Simulation summary

NaSrIn₃P₄ (space group No. 215)
functional: GGA-PBE
Poisson's ratio (Hill): 0.362
vL (polycrystal): 4.050 km s⁻¹
transverse elastic wave velocity in the polycrystal: 1.881 km s⁻¹
Debye temperature ΘD from the average sound velocity: 206.8 K

ordered Si₀.₂₅Ge₀.₇₅O₂ (space group No. 25)
functional: SevenNet-l3i5 (machine-learned potential)
mean atomic volume: 9.3 A^3/atom

magnesium germanium nitride (space group No. 160), +1.5% (0001) biaxial strain
functional: r²SCAN
mean atomic volume: 12.2 A^3/atom

W₂TaN₃ (space group No. 71)
functional: GGA-PBE
DOS within ~0.4 eV of EF: 0.463 states/eV per atom

ordered MoS₀.₂₅Se₁.₇₅ (space group No. 156), -0.5% (0001) biaxial strain
functional: GGA-PBE
calculated minimum direct band gap: 1.074 eV

SrLaFeTiO₆ (space group No. 216), ε_[111] = +0.75%, uniaxial
functional: GGA-PBEsol
mean atomic volume: 11.2 A^3/atom

zinc-blende cadmium(II) telluride, ε_[001] = +3.6%, uniaxial
functional: PET-OMat-S+D3(BJ) (machine-learned potential)
remark: without LO-TO splitting
highest-frequency Γ mode without LO–TO splitting: 142 cm^-1
experiment: unstrained CdTe (F-43m): highest zone-centre phonon = 141 cm⁻¹ (Raman scattering)

GeSi₂N₄ (space group No. 6), -1.2% (100) biaxial strain
functional: PBE0@PBE
calculated minimum direct band gap: 6.017 eV